Within TPSS, Pb2ZnTe3 (No. 139) (remark: doubtful) is found to have a DOS within ~0.2 eV of EF of 0.070 states/eV per atom.
Y2GeO5 (No. 15) (-0.8% (001) biaxial strain) was studied in PBE (remark: doubtful), where its hole effective mass (harmonic mean over directions) equals 1.880 m_e.
Within SevenNet-0 (machine-learned potential), γ-Nb4N3 (No. 139) is found to have a mean atomic volume of 12 Å3/atom.
LaAl2Ge2 (P-3m1) (-0.75% biaxial strain in the (0001) plane) was studied in PET-MAD-S 1.6 (machine-learned potential), where its mean atomic volume equals 22 Å3/atom. Experimentally, unstrained LaAl2Ge2 (P-3m1) has a volume of 22.43 Å³/atom (diffraction).
Pd2CoNiGe2 (No. 187) (constrained to the Pd2PtNiGe2 lattice) was studied in PBEsol, where its calculated bandgap equals 0.0 eV.
AgCuSnBi (No. 156) was studied in PBE, where its mean atomic volume equals 23 Å3/atom.
Mo2Fe2N (No. 123) was studied in MACE-MPA-0 (machine-learned potential), where its mean atomic volume equals 12 Å3/atom.
Sr2TiPbO6 (No. 123) was studied in PBEsol, where its ΔEf equals -2.4 eV atom⁻¹.
Within r2SCAN, Sr2PbSnO6 (No. 123) (remark: doubtful: it includes the strain energy of another functional's geometry) is found to have a ΔEf of -2.2 eV atom⁻¹.
Within LDA, Zr2CN (No. 123) is found to have a DOS within ~0.2 eV of EF of 0.250 states/eV per atom and a ⟨vF⟩ of 8.009 10⁵ m/s.
Within PBEsol, ordered AlSb0.75As0.25 (No. 215) is found to have a hole effective mass (harmonic mean over directions) of 0.176 m_e, an arithmetic mean of the Voigt and Reuss shear moduli of 30.76 GPa, a VRH Young's modulus of 78.30 GPa, a C11 of 85.86 GPa and a C12 of 43.21 GPa.
AlGa2Sb3 (No. 119) was studied in PBEsol, where its mean atomic volume equals 29 Å3/atom.
Within MACE-MPA-0 (machine-learned potential), Hf4Ti3N7 (R-3m) (+4.5% uniaxial strain along [0001]) is found to have a mean atomic volume of 11 Å3/atom.
L10 PtZn (-3.6% (001) biaxial strain) was studied in PBEsol (remark: doubtful), where its energy relative to the unstrained structure equals 25.43 meV per atom.
cubic SrTiO3 (No. 221) (under uniaxial strain of +2.4% in the [110] direction) was studied in GW (G0W0 from LDA), where its calculated lowest direct band-gap energy E_dir equals 3.598 eV. Measurements on unstrained SrTiO3 (perovskite, Pm-3m) find a smallest direct gap of 3.75 eV (ellipsometry).
PtGe (No. 216) (constrained to the SnGe lattice) was studied in PET-MAD-S 1.6 (machine-learned potential), where its arithmetic mean of the Voigt and Reuss shear moduli equals 12.04 GPa, its VRH Young's modulus equals 30.27 GPa, its C11 equals 43.13 GPa, its C12 equals 9.62 GPa and its C44 equals 9.63 GPa.